DFT results

We ran LDA on the (110) GaP surface (11.5-Å-thick slab) and found that its E_vac − E_CBM is 4.44 eV. In experiments on the (110) surface of GaP (F-43m), the electron affinity is 3.45 eV (single crystal, (110) face, cleaved surface, approximate preliminary value, photoemission).
We ran revPBE on a neutral vacant P site (Va_P) in Al3As2P (space group P3m1, no. 156) (24-site supercell) (remark: doubtful: the moment doesn't fit the electron count, so bands are partly filled on this k-mesh) and found that its net μ_spin per cell is 0.778 μ_B and its maximum spin magnetic moment on a single atom is 0.192 μ_B.
When the (11-20) surface of Li4Mg2AuGa (space group R3m) (4.6 Å film) is calculated with WC (remark: doubtful), the electronic DOS in a window of about ±0.2 eV centered on the Fermi energy is 0.277 states/eV per atom.
We ran r2SCAN on neutral interstitial La (La_i) in LaO8Ta2Y (space group C2, no. 5) (24-site supercell) and found that its largest displacement of a host atom is 0.436 Å.
When Re4TiZr (space group P63mc, no. 186) is calculated with PET-OMat-S (machine-learned potential), the Voigt–Reuss–Hill shear modulus is 59.43 GPa, the aggregate Young's modulus Y (VRH) is 165.3 GPa, the highest Γ-point phonon frequency of the simulation cell is 257.7 cm⁻¹, the enthalpy of mixing ΔH_mix from the P63/mmc end members ZrRe2 and TiRe2 is 4.538 meV atom⁻¹, the Poisson's ratio from the Hill-averaged bulk and shear moduli is 0.391 and the polycrystalline longitudinal elastic wave velocity vl is 4.796 km/s.
When N-site C (C_N) (next to 1 Si) in Ge3N8Si2Zr (space group R-3m, no. 166) (sublattice concentration 1/16) is calculated with PBEsol, the net μ_spin per cell is 1 μ_B and the maximum spin magnetic moment on a single atom is 0.347 μ_B.
When Sn-site Au (Au_Sn) in BaO6SnZr2 (space group Pmm2, no. 25) (sublattice concentration 1/4) is calculated with PBEsol, the net μ_spin per cell is 1 μ_B and the maximum spin magnetic moment on a single atom is 0.183 μ_B.
We ran LDA on AlAs2In2P (space group Cm, no. 8) and found that its incompressibility is 70 GPa.
When Mg2S3Te3Zn4 (space group Cm, no. 8) is calculated with r2SCAN+rVV10+SOC (remark: doubtful: it includes the strain energy of another functional's geometry), the enthalpy of mixing ΔH_mix from the P3m1 end members Mg2STe and Zn2STe is 8.937 meV atom⁻¹.
We ran PBEsol on Li-site Pb (Pb_Li) (3-fold site) in Li8O6Sn (space group R-3, no. 148) (6.25% Pb doping) and found that its net μ_spin per cell is 1 μ_B and its maximum spin magnetic moment on a single atom is 0.117 μ_B.
When the (100) Ge4Si surface (space group C2/m, no. 12) (H-terminated 5.7 Å slab) is calculated with HSE06@PBE, the calculated band gap is 2.38 eV. When bulk Ge0.8Si0.2 (alloy, Fd-3m) is measured, the band gap is 0.86 eV (single crystal).
When GeS3Se3Sn2 (space group Cm, no. 8) is calculated with r2SCAN+rVV10, the cell volume per atom is 23.6 Å³ per atom.
When Si-site Ga (Ga_Si) (next to 5 Si and 5 W) in GeSi5W3 (space group Imm2, no. 44) (sublattice concentration 1/15) is calculated with PBE, the lattice constant a is 3.252 Å, the b-axis length is 9.756 Å, the unit-cell parameter c is 7.978 Å, the avg. dopant–NN distance (10 neighbors) is 2.672 Å and the relative change in mean atomic volume is 0.704 %.
We ran PET-OMat-S (machine-learned potential) on a sheet of WMoTe4 (space group Pmma) (1 layer) (remark: doubtful: it includes the strain energy of another functional's geometry) and found that its ΔEf is -0.18 eV/atom.
We ran PBE on the (110) surface of LiMgAs (space group F-43m) (6.6 Å film) and found that its ionization potential (IP) is 4.59 eV.
When a neutral vacant Ga site (Va_Ga) in a sheet of GaTe (36-site supercell) is calculated with PBE, the out-of-plane distance between the outermost atoms is 5.280 Å, the avg. 1NN radial relaxation around the defect (+ outward, − inward) is -0.651 Å and the largest displacement of a host atom is 1.708 Å.
We ran PBEsol on a (110) thin film of CoFe (approx. thickness 8 Å, Ni instead of the outermost Co) (remark: doubtful) and found that its electronic DOS in a window of about ±0.2 eV centered on the Fermi energy is 0.831 states/eV per atom.
When Al3CoTaTi (space group Amm2, no. 38) is calculated with MACE-MPA-0 (machine-learned potential) (remark: without LO-TO splitting), the ω_max(Γ) is 352 cm⁻¹.
We ran optB88-vdW on GeIn4La3 (space group I4/mcm, no. 140) and found that its cell volume per atom is 28.9 Å³ per atom.
When vacancy-ordered double perovskite Br6Rb2Sn (space group Fm-3m, no. 225) is calculated with PBEsol, the cell volume per atom is 33.3 Å³ per atom.
When CoSbO4 (space group I-4m2) is calculated with MACE-MPA-0 (machine-learned potential), the cell volume per atom is 12.6 Å³ per atom.
When AgBrClCu (space group P3m1, no. 156) is calculated with PBEsol, the cell volume per atom is 23.5 Å³ per atom.
When Br-site Cl (Cl_Br) in BrPV (space group P63mc, no. 186) (sublattice concentration 1/8) is calculated with PBE+D3(BJ) (remark: doubtful), the electronic DOS in a window of about ±0.4 eV centered on the Fermi energy is 0.656 states/eV per atom and the electron spin polarization in an energy window around EF is -6.89 %.
We ran PBE0@PBE on a neutral vacant O site (Va_O) (site 3 of 4) in CdMgO6Zn4 (space group P2/m, no. 10) (24-site supercell) and found that its calculated widest gap in the density of states around EF is 1.674 eV and its calculated electronic gap between occupied and empty levels is 1.674 eV.
When Bi2Ca (space group Cmcm, no. 63) is calculated with PBEsol, the cell volume per atom is 29.9 Å³ per atom. Experimentally, it has a volume of 30.82 Å³/atom (diffraction).
When the (001) CoFe2Pd surface (space group Cmcm, no. 63) (4.0-Å-thick slab) is calculated with optB88-vdW, the electronic DOS in a window of about ±0.2 eV centered on the Fermi energy is 0.966 states/eV per atom, the electron spin polarization in an energy window around EF is -68.49 % and the maximum spin magnetic moment on a single atom is 3.014 μ_B.
We ran PBEsol on the (100) CCoMnTe surface (space group Pmn21, no. 31) (8.8-Å-thick slab) and found that its electronic DOS in a window of about ±0.2 eV centered on the Fermi energy is 0.754 states/eV per atom, its electron spin polarization in an energy window around EF is 1.52 % and its maximum spin magnetic moment on a single atom is 1.759 μ_B.
When the (100) GeRu2Si surface (space group P21, no. 4) (14.3-Å-thick slab) is calculated with PBEsol, the average nearest-neighbour interatomic distance is 2.422 Å, the separation of the film's two opposite outermost atomic planes is 12.79 Å and the shortest interatomic distance is 2.374 Å.
When a neutral vacant N site (Va_N) (site 3 of 4) in Al3InN4 (space group P3m1, no. 156) (vs. pure elements, 32 atoms/cell) is calculated with PBE+D3 (remark: doubtful: it includes the strain energy of another functional's geometry), the defect formation energy is 5.79 eV.
We ran PBEsol on a neutral Ba-on-Zr antisite (Ba_Zr) in BaO3Zr (space group Cmmm, no. 65) (+0.8% biaxial (110) strain, 30-atom supercell, elemental reference states) (remark: doubtful: it includes the strain energy of another functional's geometry) and found that its defect formation energy is 8.38 eV.
We ran HSE06@PBE on the (11-20) AsIn2P surface (space group P3m1, no. 156) (6.3-Å-thick slab) and found that its E_vac − E_CBM is 4.02 eV.
We ran HSE06 on AgCl3Cu2 (space group I-4m2, no. 119) and found that its calculated smallest direct gap is 2.074 eV.